First-principles data

DFT-PBE gives NbW2Si6 in C2/m a closest atom–atom distance of 2.634 Å.

PET-OMat-S (machine-learned potential) gives RuNiAl<sub>2</sub> in P4/mmm, no. 123 an atomic volume of 12.9 Å^3/atom.

DFT-PBEsol predicts that wurtzite-derived Zn<sub>3</sub>MoN<sub>4</sub> has a harmonic mean of the directional hole effective masses of 1.454 m_0.

DFT-PBE gives a (11-20) film of InGaN2 (about 8 Å thick (on the ordered crystal's own axes), with Y for the outermost In) an electron affinity (EA) of 2.38 eV.

DFT-PBEsol predicts that a neutral H-site vacancy in a sheet of Si<sub>3</sub>H (32-atom cell) has a total spin magnetic moment of the cell of 1 Bohr magnetons and a maximum local spin moment of 0.223 Bohr magnetons.

DFT (LDA) predicts that ZrWSi in P-62m, no. 189 (remark: doubtful) has a near-Fermi-level density of states (DOS, window half-width ≈ 0.4 eV) of 0.829 states/eV per atom.

HSE06@PBE gives the (11-20) facet of ordered In<sub>0.5</sub>Al<sub>0.5</sub>Sb in P3m1, no. 156 (4.5 Å film) an ionization energy of 5.52 eV.

DFT-PBEsol predicts that TiMoN2 in P-6m2 has a cell parameter a of 2.840 Å, a cell length c of 5.525 Å, a ρ of 7.394 g/cm^3, an average nearest-neighbor distance of 2.136 Å and a closest atom–atom distance of 2.129 Å.

DFT (r2SCAN) predicts that NaAgSc<sub>2</sub>Te<sub>2</sub>Se<sub>2</sub> in P4/mmm, no. 123 has a near-Fermi-level density of states (DOS, window half-width ≈ 0.4 eV) of 0.246 states/eV per atom and a mixing energy relative to NaAgSc<sub>2</sub>Te<sub>4</sub> and NaAgSc<sub>2</sub>Se<sub>4</sub> in the P4/mmm structure of 26.93 meV per atom.

Experiment gives GaSe (P63mc) a band gap of 2.3 eV (film, 3 layers, 77 K, scanning tunnelling spectroscopy). HSE06@PBE gives a 2D sheet of 4H-gallium selenide (2 layers) a computed minimum vertical band gap of 2.377 eV.

Experiment gives CsF (Fm-3m) a = 6.01 Å (cF8) and a density of 4.64 g/cm³ (single crystal). DFT (r2SCAN) gives rock-salt CsF in Fm-3m a cell parameter a of 6.014 Å, a ρ of 4.638 g/cm^3, an average nearest-neighbor distance of 3.007 Å and an avg. distance from Cs to its 6 NNs of 3.007 Å.

Experiment gives bulk SiC (2H, P63mc) a band gap of 3.3 eV (298 K, indirect, approximate). BLYP+D3 gives the (11-20) facet of wurtzite silicon carbide (4.6 Å film, hydrogen-capped) a computed E<sub>gap</sub> of 3.95 eV.

DFT (r2SCAN) gives Ga-site Cd in SrGaAl<sub>2</sub>As in P3m1, no. 156 (1 in 6) (remark: doubtful: two programs disagree under PBEsol) a substitutional energy of 1.29 eV.

LDA (VWN) predicts that a 2D sheet of nickel(II) telluride in R-3m, no. 166 (3 layers) has a near-Fermi-level density of states (DOS, window half-width ≈ 0.2 eV) of 0.696 states/eV per atom.

DFT (r2SCAN) gives a neutral Ni-on-Co antisite in CoNiAl2 in P21 (32-atom cell) a mean radial shift ⟨Δr⟩ of the defect's first neighbours (negative if inward) of 0.006 Å and a maximum displacement of a host atom from its unrelaxed position of 0.022 Å.

DFT-PBEsol gives the (11-20) facet of NiFe in R-3m, no. 166 (6.2 Å film) a work function of 4.36 eV.

SevenNet-0 (machine-learned potential) gives Li2CuAuO2 in Fmmm a ΔE<sub>f</sub> of -1.12 eV atom⁻¹.

PBE+D3(BJ) gives TiVP<sub>2</sub>S<sub>6</sub> in C2, no. 5 (remark: doubtful) a mean interlayer d-spacing of 6.203 Å.

r2SCAN+D3(BJ) gives a sheet of SnSSe in P63mc (2 layers) (remark: doubtful) an ionization energy of 6.66 eV.

GFN1-xTB (tight binding) predicts that SiGe3 in P-4m2 has a G<sub>VRH</sub> of 36.19 GPa, a Young's modulus (Voigt–Reuss–Hill average) of 93.09 GPa, an enthalpy of mixing ΔH<sub>mix</sub> with respect to pure Fd-3m silicon and Fd-3m germanium of -34.94 meV per atom, a Hill-averaged Poisson ratio of 0.286, a speed of sound (longitudinal, polycrystalline) of 5.297 km s⁻¹ and a polycrystalline shear wave velocity of 2.900 km s⁻¹.

DFT-PBEsol gives the (11-20) facet of alpha-silver aluminate (5.8 Å film) an ionization energy of 5.52 eV.

DFT (r2SCAN) gives ordered AlP<sub>0.8</sub>As<sub>0.2</sub> in Imm2, no. 44 a ΔE<sub>f</sub> of -0.72 eV atom⁻¹.

In experiments on GdPtBi (F-43m), the ordered moment is 7.6 μB (half-Heusler (MgAgAs type), for Gd, 0 K, neutron powder diffraction). DFT-PBE gives half-Heusler GdPtBi a maximum local spin moment of 6.800 Bohr magnetons.

DFT-PBEsol predicts that Hg-site Zn (site 2 of 2) in Cd<sub>2</sub>HgS<sub>3</sub> in P3m1, no. 156 (1 in 6) has a computed largest gap near E<sub>F</sub> of 0.473 eV and a computed HOMO-LUMO energy gap ΔE<sub>HL</sub> of 0.473 eV.